First-principles data

compound  space group  system  method  remark  result  measured
Al1 Be1 Ga1 Te4  I-4  +1.6% biaxial strain in the (001) plane  DFT (PBEsol)  without LO-TO splitting  highest phonon wavenumber at q = 0 (without LO–TO splitting) 454 cm⁻¹  -
Ba2 Na1 Sr1  Cmm2  on the lattice of Ba2SrCa  rev-vdW-DF2  -  computed bandgap energy 0.00 eV  -
Ba3Sr3As2PBr3  Cm  +2.4% biaxial strain in the (010) plane  hybrid DFT (HSE06)  -  computed smallest direct gap 2.067 eV  -
Ca1 Cu1 Ge2 Pd1  I-4m2  -  LAK  -  density of electronic states g(E) within roughly 0.2 eV on either side of the Fermi level 0.449 states/eV per atom  -
YAgAu2  P4/mmm  -  DFT (PBEsol)  -  lowest q = 0 optical phonon frequency ν_opt (minus sign if imaginary) 38.86 cm⁻¹  -
Ca2 Ni1  I4/mcm  -  DFT (PBEsol)  -  density of electronic states g(E) within roughly 0.2 eV on either side of the Fermi level 0.655 states/eV per atom; Voigt–Reuss–Hill shear modulus 18.45 GPa; Hill-averaged Young's modulus 47.61 GPa; elastic stiffness constant C11 70.94 GPa; elastic stiffness constant C12 26.24 GPa; elastic stiffness constant C13 23.57 GPa  -
Cr1 F5 Li2 O1  Cm  on the lattice of Li2MoOF5  DFT (PBEsol)  -  net spin moment 0.11 μB/atom  -
As1 In6 N1 P4  R3  +2% biaxial strain in the (0001) plane  DFT (PBEsol)  without LO-TO splitting  highest phonon wavenumber at q = 0 (without LO–TO splitting) 435 cm⁻¹  -
La2SnN  R-3m  on the lattice of Y2SnN  rev-vdW-DF2  -  computed bandgap energy 0.00 eV  -
Cd1 Cu1 Ga2 La1  I-4m2  -  DFT (r2SCAN)  -  computed bandgap energy 0.00 eV  -
Mg1 Sn1 Zn1  F-43m  -  r²SCAN+SOC  -  cell volume per atom 21.6 Å^3/atom  -
Ba1 O3 Zr1  Cmmm  -  DFT (r2SCAN)  -  calculated density 6.018 g/cm³; mean nearest-neighbor separation 2.211 angstrom; lattice constant a 5.937 angstrom; cell parameter along the b axis 12.43 angstrom; lattice parameter c 4.135 angstrom; average O-site bond length (2 nearest neighbors) 2.107 angstrom  Ba1 O3 Zr1 (cubic, Pm-3m): density 6.26 g/cm³ (theoretical density)
MgZnHfTiN4  P2/m  +1.2% biaxial strain in the (001) plane  DFT (r2SCAN)  -  lattice constant a 5.375 angstrom; cell parameter along the b axis 3.149 angstrom; lattice parameter c 5.366 angstrom; calculated density 7.228 g/cm³; mean nearest-neighbor separation 2.155 angstrom; minimum distance from Hf to its nearest neighbors 2.180 angstrom  -
O8 Si1 Sn1 Zn4  I-4  -  hybrid DFT (HSE06)  -  computed bandgap energy 3.63 eV  -
alpha-V2O5  Pmmn  -1.5% biaxial strain in the (100) plane  DFT (PBEsol)  without LO-TO splitting  highest phonon wavenumber at q = 0 (without LO–TO splitting) 1030 cm⁻¹  unstrained V2O5 (layered V2O5 (PDF 41-1426), Pmmn): highest zone-centre phonon 996 cm⁻¹ (powder, operando Raman spectroscopy)
CoPdNi4  F-43m  -  MACE-MPA-0 (machine-learned potential)  -  lowest q = 0 optical phonon frequency ν_opt (minus sign if imaginary) 27.78 cm⁻¹  -
LuScB4  Pmmm  -  DFT-LDA  -  cell volume per atom 10.2 Å^3/atom  -
Ag2 Al1  C2/m  -  PET-MAD-S 1.6 (machine-learned potential)  without LO-TO splitting  highest phonon wavenumber at q = 0 (without LO–TO splitting) 247 cm⁻¹  -
Mg1 Mo1 O4  C2/c  -  AM05  -  electron effective mass m* 4.18 mₑ  -
InAl2PAs2  I-4m2  -1% uniaxial strain along [110]  DFT (r2SCAN)  -  computed smallest direct gap 1.674 eV  -
C1 Hf2 N2 Ta1  I4mm  -  DFT (r2SCAN)  -  density of electronic states g(E) within roughly 0.2 eV on either side of the Fermi level 0.262 states/eV per atom; direction-averaged ω_p 6.781 eV; Drude plasma frequency for light polarized in the basal plane 7.938 eV; Drude plasma energy ħω_p along the c axis 3.456 eV; (ρλ)_avg over directions 9.532 10⁻¹⁶ Ω m²; ρλ perpendicular to the c-axis 7.204 10⁻¹⁶ Ω m²  -
Be1 Cs4 Sb2  R-3m  -  hybrid DFT (HSE06)  -  computed bandgap energy 1.60 eV  -
La1 Li1 Mg1 Pd2  F222  -  SOGGA  -  cell volume per atom 19.6 Å^3/atom  -
Cd3HgSe4  P-43m  -  hybrid DFT (HSE06)  doubtful: it includes the strain energy of another functional's geometry  E_mix (ref. CdSe and HgSe, both F-43m) 3.350 meV atom⁻¹  -